Calculations on CdZn2SeTe2 in I-4m2 with HSE06@PBE yield a calculated smallest direct gap of 1.673 eV. Calculations on Mg3Sb2 in P-3m1 (-1% uniaxial strain along [11-20]) with WC (remark: doubtful: the gap is so narrow that the bands may be crossed or inverted) yield a calculated smallest direct gap of 1.139 eV. With GW (G0W0@PBEsol), we obtain for C in Fd-3m (+2% biaxial strain in the (001) plane, other dimensions held) a calculated smallest direct gap of 6.858 eV. In the lab, unstrained C (diamond, Fd-3m) shows a smallest direct gap of 7.2 eV (298 K). Calculations on MgO in Fm-3m (+1.6% uniaxial strain along [001]) with HSE06@PBE yield a calculated smallest direct gap of 6.387 eV. In the lab, unstrained MgO (rock-salt, Fm-3m) shows a band gap of 7.8 eV (approximate). With GW (G0W0@PBEsol), we obtain for B1 BaSe (at 2 GPa) a calculated smallest direct gap of 3.154 eV. In experiments on BaSe (NaCl structure, Fm-3m) at ambient pressure, the smallest direct gap is 3.66 eV (2 K, at X). Calculations on delafossite CuO2Rh with optB88-vdW yield a calculated smallest direct gap of 1.035 eV. Calculations on c-BP (+1.2% uniaxial strain along [111]) with DFT (PBEsol) yield a calculated smallest direct gap of 3.173 eV. In the lab, BP (F-43m) shows a smallest direct gap of 4.25 eV (film, photo- and electroreflectance). Calculations on HgMgS2 in P-4m2 (-3% uniaxial strain along [001], other dimensions held) with GW (G0W0@PBE) yield a calculated smallest direct gap of 2.069 eV. Calculations on zinc-blende ZnS in F-43m (+2.4% biaxial strain in the (001) plane, other dimensions held) with DFT (PBEsol) yield a calculated smallest direct gap of 1.839 eV. When unstrained ZnS (sphalerite, F-43m) is measured, the band gap is 3.54 eV (298 K). With GW (G0W0@PBE), we obtain for antifluorite K2Te a calculated smallest direct gap of 3.747 eV. With HSE06 hybrid DFT, we obtain for wurtzite AlN in P63mc (-2.25% uniaxial strain along [11-20]) a calculated smallest direct gap of 5.706 eV. Experiment gives unstrained AlN (hexagonal, P63mc) a band gap of 6.28 eV (0 K). With PBE+D3(BJ), we obtain for NaCl-type CaSe a calculated smallest direct gap of 2.926 eV. As measured, it has a smallest direct gap of 4.9 eV (NaCl type, single crystal, 2 K, direct gap at X point). With HSE06 hybrid DFT, we obtain for ceria (CeO2) in Fm-3m (+2.25% biaxial strain in the (001) plane) a calculated smallest direct gap of 3.427 eV. As measured, unstrained CeO2 (cubic fluorite, Fm-3m) has a smallest direct gap of 3.27 eV (powder, UV-vis absorption). Calculations on CdS in P63/mmc with PBE0 yield a calculated smallest direct gap of 2.461 eV. In experiments on CdS (P63mc), the band gap is 2.42 eV. Calculations on BrTl in Fm-3m (on the lattice of TlCl) with DFT (PBEsol) yield a calculated smallest direct gap of 1.340 eV. When unstrained BrTl (Pm-3m) is measured, the smallest direct gap is 3.05 eV (optical). Calculations on rocksalt BrK in Fm-3m (at 1.5 GPa) with HSE06@PBE yield a calculated smallest direct gap of 5.821 eV. As measured, BrK (Fm-3m) at ambient pressure has a band gap of 7.4 eV.